Calculated properties

## Ge2SbTe4 (space group C2/m, No. 12), (110) face, 11.6 Å slab
r2SCAN+SOC results
remark: doubtful: it includes the strain energy of another functional's geometry
specific surface energy: 0.2 J/m^2

## Nb13Rh3 (space group Amm2), Au substituting for Rh (next to 12 Nb and 2 Rh), 1 in 6
DFT (PBEsol) results
substitution energy E_sub: 0.6 eV

## Na10AsPO8Te2 (space group P-4m2, No. 115)
TASK results
CBM effective mass: 0.45 m₀

## monoclinic manganese metagermanate
EV93 results
remark: not the ground state
highest spin moment of any atom: 4.531 μ_B
experimental value: ordered moment 4.29 μB (for Mn, 4 K, neutron powder diffraction)

## Sr2Ca2Zn3 (space group R-3m, No. 166), neutral vacant zinc site (Va_Zn) (11-fold site), supercell size: 28 atoms
DFT (r2SCAN) results
average displacement of first-nearest-neighbor atoms away from the defect site: 0.025 Å
max. displacement of host atoms: 0.126 Å

## half-Heusler TiNiSi
DFT (PBEsol) results
atomic volume: 14 A^3/atom
experimental value: TiNiSi (Pnma): volume 13.19 Å³/atom (diffraction)

## BiAs3Se6 (space group P21/m)
PET-MAD-S 1.6 (machine-learned potential) results
atomic volume: 27 A^3/atom

## Ba2Cu3O5 (space group Cmmm, No. 65), neutral vacant copper site (Va_Cu) (site 2 of 2), vs. pure elements, 50 atoms/cell
DFT (r2SCAN) results
E_f: 1.3 eV

## Cr4Ga (space group I4/m, No. 87)
DFT (PBEsol) results
formation energy: 0.0 eV atom⁻¹

## Mg2ScTiRh2Pt2 (space group P-42m, No. 111)
AM05 results
DOS within ~0.4 eV of EF: 0.564 states/eV per atom

## PtPb2 (space group I4/mcm, No. 140), (100) face, 7.0 Å slab
HISS+SOC results
remark: doubtful: it includes the strain energy of another functional's geometry
specific surface energy: 0.2 J/m^2

## Mg3Sc3CuGe2 (space group P31m, No. 157), lead-on-germanium substitution (Pb_Ge), substituted fraction x = 1/6
DFT (r2SCAN) results
substitution energy E_sub: 1.0 eV